Simulation summary

[r²SCAN] AlZr2NbO8 (aluminum zirconium niobium oxide) (space group I-4), uniaxial strain ε = -2% along [001]: volume = 11 Å³/atom
[LDA] HgTe (space group P6422): volume = 30 Å³/atom; vs measured: HgTe (F-43m): volume = 33.70 Å³/atom (diffraction)
[PBE] BaCoS2 (space group P4/nmm) (remark: doubtful): volume = 21 Å³/atom; vs measured: volume = 23.32 Å³/atom (diffraction)
[EAM (force field)] intermetallic MgAg (space group R-3m), -1.5% isotropic strain within the (0001) plane (remark: doubtful: it relaxed to a cell whose proportions differ from the given one's by over 8%): volume = 19 Å³/atom; vs measured: unstrained MgAg (Pm-3m): volume = 17.64 Å³/atom (diffraction)
[PBE+U] La4CuCrO8 (lanthanum copper chromium oxide) (space group P4/mmm): volume = 15 Å³/atom
[MACE-MPA-0 (machine-learned potential)] spinel zinc indate (space group Fd-3m), -1% isotropic strain within the (001) plane: volume = 13 Å³/atom
[MACE-MPA-0 (machine-learned potential)] NbVP2 (space group Imm2): volume = 14 Å³/atom
[rSCAN] Hg2SeS (space group P-4m2), -1.2% isotropic strain within the (100) plane: volume = 28 Å³/atom